Calculated properties

Compound  Space group  Case  Method  Remark  Highest zone-center phonon [cm⁻¹]  experiment
wurtzite InN  P63mc  -  DFT (PBEsol)  without LO-TO splitting  561  InN (F-43m): highest zone-centre phonon 457 cm⁻¹ (film, Raman scattering)
magnesium germanium nitride  R3m  -  PET-MAD-S 1.6 (machine-learned potential)  without LO-TO splitting  854  -
SrNi2Ge2  I4/mmm  -  DFT (PBEsol)  without LO-TO splitting  254  -
NbRu2  I4/mmm  -  PET-MAD-S 1.6 (machine-learned potential)  without LO-TO splitting  231  -
InBN<sub>2</sub>  P-4m2  -  PET-MAD-S 1.6 (machine-learned potential)  without LO-TO splitting  905  -
D022 titanium trialuminide  I4/mmm  at a pressure of 6 GPa  DFT (PBEsol)  without LO-TO splitting  375  -
BGaAs<sub>2</sub>  P-4m2  -  PET-OMAD-S (machine-learned potential)  without LO-TO splitting  595  -
hexagonal ReB2  P63/mmc  -  DFT (PBEsol)  without LO-TO splitting  800  -
cubic potassium tantalate  -  -  PET-OMAD-S (machine-learned potential)  without LO-TO splitting  525  highest zone-centre phonon 543 cm⁻¹ (powder, 300 K, infrared reflectivity)
Ti  P6/mmm  at 3 GPa  GFN1-xTB (tight binding)  without LO-TO splitting  289  -
HfZrCN  P3m1  -  SevenNet-l3i5 (machine-learned potential)  without LO-TO splitting  720  -
clausthalite (lead selenide)  -  -  DFT (LDA)  without LO-TO splitting  65  zone-centre TO phonon 5.4 meV, or 43.6 cm⁻¹ (far-infrared reflection)
NbGe<sub>3</sub>  I4/mmm  -  DFT (PBEsol)  without LO-TO splitting  189  -
ordered Ga<sub>0.5</sub>Al<sub>0.5</sub>N  P-4m2  -  DFT (PBEsol)  without LO-TO splitting  767  -
cubic magnesium stannide  -  biaxial ε<sub>∥</sub> = +1%, (001) plane  DFT (PBEsol)  without LO-TO splitting  219  unstrained Mg2Sn (antifluorite, Fm-3m): highest zone-centre phonon 221 cm⁻¹ (ceramic, 300 K, Raman spectroscopy)
Al<sub>2</sub>PN  P-4m2  -  DFT (PBEsol)  without LO-TO splitting  531  -
kotulskite (palladium monotelluride)  P6<sub>3</sub>/mmc  -  PET-OMat-S (machine-learned potential)  without LO-TO splitting  168  -
NaCl-type sodium iodide  -  -  DFT (PBEsol)  without LO-TO splitting  121  NaI (Fm-3m): highest zone-centre phonon 115 cm⁻¹ (film, far-infrared transmission)
diamond cubic tin  -  -2% [111] uniaxial strain  DFT (PBEsol)  without LO-TO splitting  186  Sn (diamond cubic (alpha-Sn), Fd-3m): highest zone-centre phonon 198 cm⁻¹ (film, 300 K, Raman spectroscopy)
rock-salt yttrium monosulfide  Fm-3m  +1% [110] uniaxial strain  DFT (r2SCAN)  without LO-TO splitting  291  -
ordered AlSb<sub>0.5</sub>P<sub>0.5</sub>  R-3m  -  DFT (LDA)  without LO-TO splitting  310  -
rock-salt potassium iodide  -  -  DFT (PBEsol)  without LO-TO splitting  99  KI (Fm-3m): highest zone-centre phonon 101 cm⁻¹ (film, far-infrared transmission)
TiRhCoAl  P4mm  -  DFT (PBEsol)  without LO-TO splitting  399  -
CsCl-type ruthenium monosilicide  Pm-3m  -  PET-OMAD-S (machine-learned potential)  without LO-TO splitting  241  -